tetragonal Ga<sub>2</sub>VO<sub>4</sub> [#91], temperature: 300, grain: 50, mass of: Ga, mass: 27.0; Boltzmann equation in r2SCAN+U, with Ga's mass set to 27 (remark: without scattering by spins); lattice thermal conductivity along b at 300 K by the Boltzmann equation in r2SCAN+U, with one element's mass changed: 31.74 W/(m K); lattice thermal conductivity along c at 300 K by the Boltzmann equation in r2SCAN+U, with one element's mass changed: 32.27 W/(m K); mean lattice thermal conductivity in grains of 50 nm at 300 K by the Boltzmann equation in r2SCAN+U, with one element's mass changed: 10.38 W/(m K)
NaErTi2O6 [Pmn21]; r2SCANh; static dielectric constant: 79.6
T′-Pr2CuO4 [I4/mmm]; r2SCAN+U; volume: 14.1 Å³ per atom [experimental value: volume = 13.69 Å³/atom (diffraction)]
orthorhombic CuGaSeS [#24]; hybrid DFT (HSE06); computed least direct gap: 1.75 eV; computed band gap with spin-orbit coupling: 1.73 eV; density: 4.95 g/cm³; energy above competing phases: 9 meV/atom [experimental value: CuGaSeS (I-42d): band gap = 2.08 eV (experimental value quoted from Samanta), optical gap = 1.92 eV (temperature not clearly stated, probably 77 K, absorption)]
rhombohedral CsK(ClO<sub>4</sub>)<sub>2</sub> [#166]; r2SCANh; electronic permittivity: 2.15; lowest optical vibration at Γ: 32 cm⁻¹; highest vibration at Γ, with the longitudinal shift: 1206 cm⁻¹
tetragonal Tl<sub>2</sub>MgCl<sub>4</sub> [#139]; DFT (r2SCAN); bulk modulus: 27 GPa
orthorhombic BaIn<sub>2</sub>Sb<sub>4</sub> [#62]; phonons at Γ and the response to a field (r2SCAN); static permittivity, as AMSET was given it: 34.3; polar phonon's effective energy: 14 meV
TmCu₃S₃ [R3̄, No. 148]; Boltzmann equation in the hybrid HSE06; share of the lattice thermal conductivity that is tunnelling between modes at 300 K by the Boltzmann equation in HSE06: 18.00 %; ratio of the lattice thermal conductivity in HSE06 at 300 K in the best direction to that in the worst: 1.04; lattice thermal conductivity in HSE06 at 300 K in the worst direction: 1.31 W/(m K); mean width of the phonons, as a share of their frequency, in HSE06 at 300 K: 4.6 %; mean lattice thermal conductivity at 300 K by the Boltzmann equation in HSE06: 1.35 W/(m K)